| Crystal | Symmetry | Case | measured | Theory | Remark | Result |
|---|---|---|---|---|---|---|
| V3O5 | Cmcm | - | V3O5 (monoclinic, high-temperature, C2/c): Curie-Weiss temperature -256 K (above the 430 K transition) | r²SCAN+U fit to orders | - | magnon bandwidth by the fit to orders 323 meV; Curie-Weiss temperature by the fit to orders 337 K; mean-field Curie temperature by the fit to orders 385 K; spin-wave stiffness by the fit to orders 92 meV Å² |
| BiFeO4 | I41md | - | - | HSE | - | net moment 0.00 μB per atom |
| Fe2CrP3 | Pnma | - | - | r²SCAN | - | shear modulus 126 GPa; Young's modulus 288 GPa |
| W7Sc | P4/mmm | - | - | r²SCAN | - | volume 16.5 Å³ per atom |
| Ru3Cr | P63/mmc | - | - | r²SCAN | - | volume 13.4 Å³ per atom |
| Co2GeTe5 | P2/m | - | - | r²SCAN+rVV10 | - | density 7.52 g/cm³; energy above competing phases 100 meV/atom; cohesive energy 3.38 eV/atom; states at Fermi level 0.25 per eV per atom |
| Na6P4O10·4H2O | P-1 | - | - | r²SCAN+rVV10 | - | bulk modulus 44 GPa |
| CoFeNb2 | P2/c | - | - | r²SCAN | - | energy of formation -0.08 eV per atom |
| YF3 | P63/m | NSP calculation | - | r²SCAN+rVV10 | - | calculated band gap 8.94 eV |
| Cr5B3 | I4/mcm | - | - | r²SCAN | - | net moment 0.00 μB per atom |
| TiCuO3 | Cc | - | - | r²SCAN+U | - | density 5.16 g/cm³; energy above competing phases 89 meV/atom |
| Hf3MgNaN5 | Cm | - | - | r²SCAN | - | density 9.32 g/cm³; cohesive energy 6.20 eV/atom |
| MnCo2B2 | Cmmm | - | - | r²SCAN | the magnetic order is undecided | net moment 0.00 μB per atom |
| Ba3N2 | Fddd | - | Ba3N2 (phase not stated): formation enthalpy -90 kcal/mol (298 K) | the learned potential PET-MAD, at its own relaxed structure and not DFT's | - | volume in a learned potential, at its own relaxed structure 28.13 Å³ per atom; formation energy in a learned potential, at its own relaxed structures -0.554 eV per atom; energy above rivals in a learned potential, at its own relaxed structures 63 meV per atom |
| Cr6Ti6Ge3SiSb2 | P-6 | double counting: fixed, bands: pbesol, kelvin: 600 | - | PBEsol+DMFT at 600 K with a fixed double counting, paramagnetic | - | paramagnet's gap by DMFT 0.0 eV; mass enhancement by DMFT 2.93; electronic heat capacity coefficient γ by DMFT, per formula unit 207.0 mJ/(mol K²); lasting local moment by DMFT 1.81 μB; instantaneous local moment by DMFT 2.7 μB |
| GaAu2Si2 | P21/m | - | - | r²SCAN | - | density 8.98 g/cm³; energy above competing phases 18 meV/atom; cohesive energy 3.88 eV/atom; states at Fermi level 0.21 per eV per atom |
| Cu2AsF | P21 | - | - | r²SCAN+rVV10 | - | density 6.68 g/cm³; energy above competing phases 52 meV/atom; cohesive energy 3.77 eV/atom; states at Fermi level 0.28 per eV per atom |
| Cu4CrSe5 | R-3m | - | - | r²SCAN+rVV10 | - | volume 19.3 Å³ per atom |
| B6As | R-3m | - | bulk modulus 150 GPa (powder, 300 K, synchrotron X-ray diffraction in a diamond anvil cell) | r²SCAN+rVV10 | - | bulk modulus 193 GPa |
| TiCO3 | C2/m | - | - | r²SCAN+U+rVV10 | - | density 2.59 g/cm³; energy above competing phases 153 meV/atom |
| RhAl2Se5 | C2/m | - | - | r²SCAN | - | calculated band gap 1.03 eV |
| Mn3ZnS4 | Pmn21 | - | - | r²SCAN | - | density 3.54 g/cm³; energy above competing phases 14 meV/atom; cohesive energy 3.94 eV/atom |
| MoWTa3 | C2/m | - | - | r²SCAN | - | volume 17.0 Å³ per atom |
| AlMn3Ti2(11-2) | C2/m | - | - | r²SCAN | - | work function 4.11 eV |